Computed values

K4MnCl6 (Im-3m), Br substituting for Cl, 1 in 18 by r2SCAN meta-GGA → cell parameter a 8.902 angstrom, mean distance between the dopant and the closest atom 2.726 angstrom, atomic volume change ΔΩ/Ω$_0$ 0.693 %
orthorhombic K$_2$CuSb (Cmcm, orthorhombic) by HSE06 hybrid DFT → isotropic shear modulus μ (Hill approximation) 8.92 GPa, isotropic Young's modulus in the Voigt–Reuss–Hill (VRH) scheme 23.03 GPa, ν$_{VRH}$ 0.290, longitudinal acoustic velocity (polycrystalline average) 3.021 km/s, S-wave velocity of the polycrystalline material 1.641 km/s, elastic-constant Debye temperature T$_D$ 169.9 K
tetragonal Mg$_6$GaSn (P4/mmm, tetragonal), As-on-Sn substitution, 1/8 substitution by DFT (PBEsol) → density of states N(E) averaged over approximately E$_F$ ± 0.4 eV 0.368 states/eV per atom
rhombohedral ordered Sn$_{0.2}$Ge$_{0.2}$Si$_{0.6}$ (R$\bar{3}$m, rhombohedral), Mg-on-Sn substitution, 1/6 substitution by DFT (PBEsol) (remark: doubtful: it relaxed to a cell whose proportions differ from the given one's by over 8%) → density of states N(E) averaged over approximately E$_F$ ± 0.4 eV 0.160 states/eV per atom
tetragonal YRhInGa$_4$ (P4/mmm, tetragonal), Cu-on-Ga substitution, 1/16 substitution by MACE-MPA-0 (machine-learned potential) → substitutional energy 0.73 eV
monoclinic LiLa$_2$MoO$_6$ (P2$_1$/c, monoclinic), neutral vacant La site, periodic cell with 40 atoms by r2SCAN meta-GGA → M$_{tot}$ per cell 1 Bohr magnetons, maximum spin magnetic moment on a single atom 0.495 Bohr magnetons
IrNiO4, (010) film, about 12 Å thick ({110} on the underlying tetragonal axes), with N for the outermost O by r2SCAN meta-GGA (remark: doubtful) → electron work function 5.73 eV
orthorhombic V$_5$Mn$_6$Ge(010) surface (Cmmm, orthorhombic), 12.0 Å thick film by r2SCAN+rVV10 (remark: doubtful) → density of states N(E) averaged over approximately E$_F$ ± 0.2 eV 0.543 states/eV per atom, near-E$_F$ spin polarization -1.50 %, maximum spin magnetic moment on a single atom 3.556 Bohr magnetons
ThCr2Si2-type BaRu$_2$As$_2$(101) surface (I4/mmm, tetragonal), 3.9 Å thick film by r2SCAN meta-GGA → theoretical VBM–CBM gap 0.18 eV [measured: bulk BaRu2As2 (I4/mmm): band gap = 0 eV (a metal, no gap)]
Zr3MoAl2N2 (P3m1), (11-20) surface, 6.4 Å film by r2SCAN+D3(BJ)-ATM → surface energy 2.02 J/m^2
tetragonal YTaGe(100) surface (P4/nmm, tetragonal), 6.0 Å thick film by r2SCAN meta-GGA → avg. NN distance r$_{NN}$ 2.815 angstrom, vertical distance between the film's topmost and bottommost nuclei 4.199 angstrom, minimum distance between any two atoms 2.738 angstrom
hexagonal LaAuSn(11$\bar{2}$0) surface (P6$_3$mc, hexagonal), 4.8 Å thick film by HSE03 → ionization potential 3.63 eV
wolframite-type FeMoO4 (P2/c) by PBEsol+DMFT → largest local d moment surviving at long times in the paramagnet 3.732 Bohr magnetons, highest instantaneous on-site magnetic moment of the d electrons 3.777 Bohr magnetons
Mn2Co3Al (Cmmm), (100) surface, 7.9 Å film by r2SCAN meta-GGA → density of states N(E) averaged over approximately E$_F$ ± 0.2 eV 0.511 states/eV per atom, near-E$_F$ spin polarization 26.48 %, maximum spin magnetic moment on a single atom 3.620 Bohr magnetons
hexagonal vanadium diboride, La-on-vanadium substitution, 1/8 substitution by r2SCAN meta-GGA → density of states N(E) averaged over approximately E$_F$ ± 0.4 eV 0.451 states/eV per atom
monoclinic La$_2$MoO$_6$ (P2$_1$/c, monoclinic), neutral La self-interstitial, periodic cell with 36 atoms by HSE06 hybrid DFT → theoretical largest gap near E$_F$ 2.007 eV, M$_{tot}$ per cell 1 Bohr magnetons, maximum spin magnetic moment on a single atom 0.549 Bohr magnetons [measured: undoped La2MoO6 (I-42m): band gap = 3.65 eV (powder, absorption edge from reflection spectrum)]
tetragonal CaTaGe(101) surface (P4/nmm, tetragonal), 3.6 Å thick film by AM05 → electron work function 1.61 eV
tetragonal Ti$_2$VSi$_2$(100) surface (P4/mbm, tetragonal), 6.4 Å thick film by DFT (PBEsol) → electron work function 4.09 eV
trigonal Cs$_3$H$_2$F (P$\bar{3}$m1, trigonal), neutral vacant Cs site (next to 3 F and 3 H), periodic cell with 24 atoms by RS-DDH → theoretical E$_{LUMO}$ − E$_{HOMO}$ 0.000 eV, M$_{tot}$ per cell 1 Bohr magnetons, maximum spin magnetic moment on a single atom 0.083 Bohr magnetons
hexagonal Hf$_3$Cu$_4$SiGe (P$\bar{6}$, hexagonal) by DFT (PBEsol) → atomic volume 14.9 A^3/atom
monoclinic Ga$_5$NPAs$_3$(010) surface (Cm, monoclinic), 3.8 Å thick film by DFT (PBEsol) → theoretical VBM–CBM gap 1.99 eV
tetragonal Zr$_2$TiNb$_2$N$_5$(110) surface (I4mm, tetragonal), 4.4 Å thick film by HSE12s (remark: doubtful: it includes the strain energy of another functional's geometry) → surface energy 1.42 J/m^2
rhombohedral Si$_7$CGe$_6$ (R3, rhombohedral), neutral O in an interstitial position, 28-atom host supercell, chemical potentials taken from the elemental phases by DFT (PBEsol) → formation enthalpy -2.17 eV
Ta5VMo4 (P4/mmm), (110) surface, 9.0 Å film by DFT (PBEsol) → electron work function 4.72 eV